{"formula": "Li2O", "sg": "Fm-3m", "xc": "optB88-vdW", "cell volume per atom [Å3/atom]": 8.5, "lab value": "volume = 8.23 Å³/atom (diffraction)"}
{"formula": "Cs2BaCd2S4", "sg": "C2/m", "xc": "PET-OMat-S (machine-learned potential)", "cell volume per atom [Å3/atom]": 33.5}
{"formula": "YPd₆Zn₅(010) surface", "sg": "#65", "case": "12.3 Å thin film", "xc": "SOGGA", "remark": "doubtful: it includes the strain energy of another functional's geometry", "E_surf [J/m^2]": 1.73}
{"formula": "Mg₂Al₂Se₃Te₂", "sg": "#164", "case": "free-standing 2D crystal, 1 layer thick", "xc": "HISS", "electron effective mass m* [m_0]": 0.25}
{"formula": "Ni₂PtF₈(100) surface", "sg": "#12", "case": "9.2 Å thin film", "xc": "DFT-HSE06", "remark": "not the ground state", "ionization potential (IP) [eV]": 8.62}
{"formula": "Ba₅Al₆", "sg": "#187", "case": "rubidium substitutional on barium (5-fold site), sublattice concentration 1/15", "xc": "DFT-r2SCAN", "ΔE_sub [eV]": 0.99}
{"formula": "ZrSi₂O₆", "sg": "#15", "case": "sulfur substitutional on oxygen (site 3 of 3), sublattice concentration 1/24", "xc": "r2SCAN+rVV10", "ΔE_sub [eV]": 4.20}
{"formula": "Y₂CN₂O₂(112̄0) surface", "sg": "#164", "case": "9.2 Å thin film", "xc": "DFT-r2SCAN", "E_surf [J/m^2]": 1.11}